Within PBE, InMn3C (Pm-3m, no. 221) (remark: doubtful) is found to have a cell volume per atom of 12.2 Å3/atom.
cubic SrHfO3 (Pm-3m) was studied in PBEsol, where its cell volume per atom equals 13.8 Å3/atom.
MoVS4 (P-6m2) (+1% biaxial strain in the (0001) plane) was studied in rev-vdW-DF2, where its cell volume per atom equals 17.7 Å3/atom.
GeSi2 (P-3m1, no. 164) (biaxially strained by -2% in the (0001) plane) was studied in GFN1-xTB (tight binding), where its cell volume per atom equals 22.1 Å3/atom.
La2MoN2O2 (P-6m2) (at 3 GPa) was studied in PBEsol, where its cell volume per atom equals 14.5 Å3/atom.
Within MS2, Y2Rb2S3O (Pm, no. 6) is found to have a cell volume per atom of 25.2 Å3/atom.
Within PET-OMat-S (machine-learned potential), Ga3AlN2P2 (P3m1) (+1% biaxial strain in the (11-20) plane) is found to have a cell volume per atom of 16.2 Å3/atom.
NaTl-type CdLi (Fd-3m, no. 227) was studied in PBE, where its cell volume per atom equals 19.1 Å3/atom.
Within r2SCAN, Al3RhNi2 (P4/mmm, no. 123) is found to have a cell volume per atom of 12.3 Å3/atom.
Ru (Fm-3m) was studied in r2SCAN, where its cell volume per atom equals 13.6 Å3/atom. In the lab, Ru (P63/mmc) shows a volume of 13.57 Å³/atom (diffraction).
ordered AlP0.75As0.25 (I-42m, no. 121) (biaxially strained by +1% in the (001) plane) was studied in LDA, where its cell volume per atom equals 20.8 Å3/atom.
Within LDA, D023 ZrAl3 (I4/mmm) is found to have a cell volume per atom of 16.5 Å3/atom. When it is measured, the volume is 17.34 Å³/atom (diffraction).
AlScO3 (C2/m, no. 12) was studied in PET-OMat-S (machine-learned potential), where its cell volume per atom equals 10.7 Å3/atom. Experimentally, AlScO3 (Pnma) has a volume of 9.30 Å³/atom (diffraction).
TaLi3O4 (Pmn2_1, no. 31) was studied in r2SCAN, where its cell volume per atom equals 11.2 Å3/atom. Experiment gives TaLi3O4 (C2/c) a volume of 9.43 Å³/atom (293 K, diffraction).
Within PET-MAD-S 1.6 (machine-learned potential), MgGeN2 (P3m1, no. 156) (biaxially strained by +0.8% in the (0001) plane) is found to have a cell volume per atom of 12.1 Å3/atom.
Within PBE, InAuSbCl (R3m, no. 160) (1.5 GPa) is found to have a cell volume per atom of 27.0 Å3/atom.
ordered RuSi0.25Ge0.75 (R3, no. 146) was studied in SevenNet-l3i5 (machine-learned potential), where its cell volume per atom equals 14.4 Å3/atom.
Within SevenNet-0 (machine-learned potential), ScAuF4 (R-3m, no. 166) is found to have a cell volume per atom of 14.0 Å3/atom.
Within PBEsol, Ti5NbO12 (C2/m, no. 12) (biaxially strained by -2.4% in the (001) plane) is found to have a cell volume per atom of 10.3 Å3/atom.
Within PET-OMat-S (machine-learned potential), TaVMoC2 (R3m) (+1.5% uniaxial strain along [1-100]) is found to have a cell volume per atom of 11.6 Å3/atom.
Within PBE, ordered GaSb0.25As0.75 (P3m1, no. 156) is found to have a cell volume per atom of 25.4 Å3/atom.
Within PBE, Zr3N2 (R-3m, no. 166) is found to have a cell volume per atom of 14.6 Å3/atom.
Within CHGNet 0.3.0+D3(BJ) (machine-learned potential), CrF2 (P2_1/c, no. 14) (biaxially strained by +1.2% in the (100) plane) is found to have a cell volume per atom of 13.2 Å3/atom. Experimentally, unstrained CrF2 (P21/c) has a volume of 12.96 Å³/atom (diffraction).
Within GFN1-xTB (tight binding), ordered Sn0.25Ge0.75 (P-3m1, no. 164) (biaxially strained by -1.6% in the (0001) plane) is found to have a cell volume per atom of 25.8 Å3/atom.